| formula | space group | system | method | remark | top zone-centre optical mode [cm^-1] | experimental value |
|---|---|---|---|---|---|---|
| V₂MnCoBi₂ | R3m | - | GGA-PBE | without LO-TO splitting | 285 | - |
| GeS₂ | - | free-standing 2D crystal, biaxial in-plane strain ε = +0.8% | GGA-PBEsol | without LO-TO splitting | 459 | - |
| ScVB4 | Pmmm | - | MACE-MPA-0 (machine-learned potential) | without LO-TO splitting | 911 | - |
| Li₄Pd₂AgAl | R3̄m | - | MACE-MPA-0 (machine-learned potential) | without LO-TO splitting | 422 | - |
| fluorite MgF₂ | - | uniaxial strain ∥ [110]: -3% | PET-OMAD-S (machine-learned potential) | without LO-TO splitting | 398 | unstrained MgF2 (P42/mnm): highest zone-centre phonon 515 cm⁻¹ (polarized Raman scattering at room temperature) |
| Li₄BN₂Cl | P4/mmm | - | PET-MAD-S 1.6 (machine-learned potential) | without LO-TO splitting | 1711 | - |
| MgHgZn₂O₄ | P3m1 | - | PBEsol+D3(BJ) | without LO-TO splitting | 611 | - |
| LiNa₂CuS₂ | P6̄m2 | - | PET-OMat-S (machine-learned potential) | without LO-TO splitting | 491 | - |
| SnGeSi₆ | R3m | - | GFN1-xTB (tight binding) | without LO-TO splitting | 453 | - |
| Ru₃Mo₂NiCu₂ | C222 | - | PET-OMat-S (machine-learned potential) | without LO-TO splitting | 240 | - |
| WMoS₄ | P6̄m2 | +2% isotropic strain within the (0001) plane | PET-OMat-S+D3(BJ) (machine-learned potential) | without LO-TO splitting | 454 | - |
| Na2BaSi4 | Ima2 | - | PET-OMat-S (machine-learned potential) | without LO-TO splitting | 487 | - |
| WTiSe₄ | - | free-standing 2D crystal | GGA-PBEsol | without LO-TO splitting | 317 | - |
| GaS | - | free-standing 2D crystal | r2SCAN meta-GGA | without LO-TO splitting | 365 | - |
| hcp Ru | P63/mmc | +1.5% biaxial strain in the (0001) plane | PET-MAD-S 1.6 (machine-learned potential) | without LO-TO splitting | 233 | - |
| cubic SrF₂ | - | - | GGA-PBE | doubtful; without LO-TO splitting | 279 | highest zone-centre phonon 383 cm⁻¹ (fluorite, 300 K) |
| ScInN2 | P4/mmm | +1.2% uniaxial strain along [110] | DFT-LDA | without LO-TO splitting | 530 | - |
| Li2SbNbO6 | R-3 | -0.75% uniaxial strain along [0001] | GGA-PBEsol | without LO-TO splitting | 834 | - |
| SnSi₃ | R3m | fixed GeSi₃ cell | GGA-PBE | without LO-TO splitting | 521 | - |
| SnO | - | free-standing 2D crystal, biaxial in-plane strain ε = -1% | GGA-PBEsol | without LO-TO splitting | 536 | - |
| Cs₃RbPt₂Cl₁₂ | P4̄m2 | - | GGA-PBE | without LO-TO splitting | 318 | - |
| Mg₂AsBr | R3m | at 2 GPa | PET-OMAD-S (machine-learned potential) | without LO-TO splitting | 343 | - |
| In2Al2Sb3As | R3m | on the lattice of Ga2Al2Sb3As | PET-OMAD-S (machine-learned potential) | without LO-TO splitting | 382 | - |
| Zn₂SeTe | P3m1 | - | MACE-MPA-0 (machine-learned potential) | without LO-TO splitting | 190 | - |
| Sc₂InAlN₄ | Cm | at 5 GPa | GGA-PBE | without LO-TO splitting | 649 | - |
| Mg3S2Se | P-3m1 | -2% biaxial strain in the (11-20) plane | DFT-LDA | without LO-TO splitting | 383 | - |
| Sr₂RuNbO₆ | C2/m | - | MACE-MPA-0 (machine-learned potential) | without LO-TO splitting | 680 | - |
| VTe₂ | - | free-standing 2D crystal | r2SCAN meta-GGA | without LO-TO splitting | 293 | - |
| Fe₃GaO₆ | R3 | - | MACE-MPA-0 (machine-learned potential) | without LO-TO splitting | 543 | - |
| ZnSe | P4/nmm | -1.5% isotropic strain within the (001) plane | PBE+D3(BJ) | without LO-TO splitting | 249 | unstrained ZnSe (zinc blende, F-43m): highest zone-centre phonon 205 cm⁻¹ (powder, 300 K, Raman scattering) |
| WMo₃S₈ | Cm | - | PBE+D3(BJ) | without LO-TO splitting | 468 | - |
| IrNi7Si4 | P-3m1 | - | PET-OMat-S (machine-learned potential) | without LO-TO splitting | 395 | - |